## Fe6CoPt2Ru (space group P4mm)
SevenNet-0 (machine-learned potential) results
volume: 13 Å³/atom

## C2CdN2Se2 (space group P21/c)
vdW-DF3-opt2 results
volume: 20 Å³/atom

## tetragonal Mg₂PdAl (space group No. 123), -3.6% strain applied along the [100] axis
mBEEF results
volume: 17 Å³/atom

## NbRhAl5 (space group P4/mmm)
DFT (r2SCAN) results
volume: 16 Å³/atom

## orthorhombic Cu₂SnTe₃ (space group No. 44), biaxially strained by +1% in the (010) plane
r2SCAN+SOC results
volume: 29 Å³/atom

## rhombohedral Rb₃K₂LiSb₂ (space group No. 166)
PET-OMat-S+D3(BJ) (machine-learned potential) results
volume: 38 Å³/atom

## trigonal InB₂P₂Sb (space group No. 156)
DFT (PBEsol) results
volume: 18 Å³/atom

## orthorhombic Zr₂I₅Br (space group No. 38)
r2SCAN+D3(BJ) results
volume: 38 Å³/atom

## monoclinic Pd₈Sn₂Bi (space group No. 12)
DFT (r2SCAN) results
volume: 17 Å³/atom

## monoclinic Al₃In₂P₂Sb₃ (space group No. 8)
DFT (PBEsol) results
volume: 27 Å³/atom

## tetragonal Cs₂VI₅Br (space group No. 107)
DFT (r2SCAN) results
volume: 42 Å³/atom

## PdPb (space group Cmcm)
vdW-DF3-opt2 results
volume: 22 Å³/atom

## hexagonal Nb₃Co₂Al₃ (space group No. 189)
r2SCAN+rVV10 results
volume: 15 Å³/atom

## monoclinic C₁₀Br₈ (space group No. 14)
vdW-DF3-opt2 results
volume: 21 Å³/atom
observed: C10Br8 (Pbcn): volume = 20.44 Å³/atom (100 K, diffraction)

## NiAs-type BaO (space group No. 194), biaxially strained by -2% in the (10-10) plane
hybrid DFT (HSE06) results
volume: 20 Å³/atom

## monoclinic Hf₅Zr₃N₈ (space group No. 10), biaxially strained by -1.5% in the (001) plane
DFT (PBEsol) results
volume: 11 Å³/atom